r2SCAN+rVV10 run on Ca3Zr2Bi3 in P63/mcm finished: ΔHf = -0.67 eV atom⁻¹
hybrid DFT (HSE06) run on disilver sulfide (Ag₂S) in #63 finished: calculated energy gap = 1.84 eV; vs measured: Ag2S (P21/c): band gap = 1.14 eV
DFT (r2SCAN) run on YMnSi in #129 finished: largest local moment = 3.60 μB, saturation magnetization = 0.00 T, absolute value of the spin polarization at EF = 0.00 %, energy gain of the FM state over the most stable alternative spin configuration = -162 meV per magnetic atom
DFT-PBEsol run on ThCr2Si2-type SrCo₂Si₂ (116) in #139, spin-paired calculation finished: work function φ = 3.51 eV
hybrid DFT (HSE06) run on Bi₁₂AuTa₃O₂₈ in #1 finished: calculated electronic band gap Eg with SOC included = 2.16 eV, density = 9.22 g/cm^3, energy above the convex hull of competing phases = 27 meV/atom
r2SCAN+rVV10 run on In₂P₂O₇ in #14 finished: atomic volume = 14.4 Å3/atom; vs measured: volume = 14.54 Å³/atom (diffraction)
r2SCAN+rVV10 run on cupric molybdate (CuMoO₄) in #11 finished: bulk elastic modulus = 57 GPa; vs measured: CuMoO4 (γ, P-1): bulk modulus = 62 GPa (second-order Birch-Murnaghan fit, B' fixed at 4, high-pressure powder XRD)
DFT (r2SCAN) run on Hg₂Nb₂O₇ in #15 finished: density = 7.73 g/cm^3, energy above the convex hull of competing phases = 30 meV/atom, cohesive energy per atom = 5.04 eV atom⁻¹